Calculated properties

When the (0 1 0) Y2ScIn3Se6 surface [C2/m] (18.0 Å film) is calculated with HSE, the theoretical bandgap energy is 1.17 eV.
When the (1 1 0) TaRu2In surface [P4/mmm] (4.5 Å film) is calculated with HLE16, the theoretical bandgap energy is 0.00 eV.
When Rb2Be8AsP5 [P2/m] is calculated with HSE, the theoretical bandgap energy is 1.19 eV.
When Mg2GaPN4 [Pmn21] is calculated with GGA-PBEsol, the theoretical bandgap energy is 2.54 eV.
We ran HSE on the (0 0 1) ordered PbSe0.8Te0.2 surface [I4/mmm] (15.4 Å film) and found that its theoretical bandgap energy is 0.80 eV.
When Ba3Lu4O9 [R3] is calculated with r²SCAN, the theoretical bandgap energy is 3.96 eV. Experiment gives it a band gap of 5.64 eV (powder, diffuse reflectance).
When Ca2CuAl3 [P63/mmc] is calculated with r²SCAN, the theoretical bandgap energy is 0.00 eV.
When the (1 0 0) ordered HgS0.4Te0.6 surface [I-4m2] (6.7 Å film) is calculated with DFT-LDA (remark: doubtful: the gap is so narrow that the bands may be crossed or inverted), the theoretical bandgap energy is 0.14 eV.